Computed values

| crystal | space group | method | volume per atom [A^3/atom] | experiment |
|---|---|---|---|---|
| MgBi2Se4 | I-4m2, #119 | r²SCAN+rVV10 | 26.8 | - |
| Os2La2I | C2/m, #12 | r²SCAN+rVV10 | 28.7 | - |
| IrHf2Si2 | P4/mbm, #127 | GGA-PBEsol | 15.9 | - |
| Hf2LiN3 | Immm, #71 | r2SCAN meta-GGA | 11.3 | - |
| MgRh2Tl | Fm-3m | r2SCAN meta-GGA | 16.1 | - |
| ordered W0.5Mo0.5O3 | P1, #1 | r²SCAN+rVV10 | 13.4 | - |
| Pd3RhH4 | Pm-3m, #221 | GGA-PBEsol | 8.3 | - |
| CaAuP | P63/mmc | r²SCAN+rVV10 | 20.5 | volume 20.47 Å³/atom (diffraction) |